First-principles data

Q: What does DFT (r2SCAN) give for Ti4Nb3In [P4/mmm]?
A: The mean atomic volume is 18 A^3/atom.

Q: What does DFT (r2SCAN) give for Rh2InSi [P4/mmm, tetragonal]?
A: The mean atomic volume is 15 A^3/atom.

Q: What does DFT (r2SCAN) give for MoRhPt2 [Pmm2, orthorhombic]?
A: The mean atomic volume is 15 A^3/atom.

Q: What does r2SCAN+U give for BaCu(SeO3)2 [Pmn21, orthorhombic]?
A: The mean atomic volume is 16 A^3/atom.
In experiments on it, the volume is 15.73 Å³/atom (diffraction).

Q: What does DFT (r2SCAN) give for NaGdTiO4 [P4/nmm, tetragonal]?
A: The mean atomic volume is 13 A^3/atom.

Q: What does DFT (r2SCAN) give for Ti10Ga3As3 [P-62m, hexagonal]?
A: The mean atomic volume is 16 A^3/atom.

Task: estimate the DFT (r2SCAN) result for Ca3Pd20Si6 [Fm-3m, cubic].
Answer: mean atomic volume 16 A^3/atom

Task: estimate the DFT (r2SCAN) result for Fe4NiRh3 [I4/mmm, tetragonal].
Answer: mean atomic volume 13 A^3/atom